Computed values

LAK gives cubic WAgO3 in Pm-3m (remark: doubtful: it includes the strain energy of another functional's geometry) an E_form of -1.70 eV atom⁻¹.
optB88-vdW gives monoclinic Al2ScBN4 in Cm a calculated smallest valence-to-conduction band gap at the same k-point of 2.076 eV.
RPBE predicts that orthorhombic AlCrF5 in Immm (remark: doubtful: it includes the strain energy of another functional's geometry) has an E_form of -2.85 eV atom⁻¹.
PBE predicts that orthorhombic Ga3Cr2Sr in Cmcm has an average volume per atom of 19.1 Å3/atom.
r²SCAN+rVV10 predicts that monoclinic Sn2Ge2SSe3 in Pm (+1.5% biaxial strain in the (001) plane) has an average electron effective mass of 0.36 m0.
PBEsol gives CaPt5 in P6/mmm (-1% biaxial strain in the (11-20) plane) a cell parameter a of 5.287 Å, a c-axis length of 4.328 Å, a theoretical density of 15.94 g cm⁻³, an average nearest-neighbour interatomic distance of 2.709 Å, a shortest center-to-vertex distance in the Pt coordination polyhedron of 2.643 Å and a longest Pt–neighbour distance in the first coordination sphere of 2.682 Å. In the lab, unstrained CaPt5 (P6/mmm) shows a = 5.322, c = 4.368 Å.
HSE06 gives TiSSe in C2/m (on the lattice of HfSSe) a calculated smallest valence-to-conduction band gap at the same k-point of 0.643 eV.
r2SCAN predicts that cubic AuPt in Pm-3m (remark: doubtful) has a total energy with respect to the CuPt structure type of 96.82 meV per atom.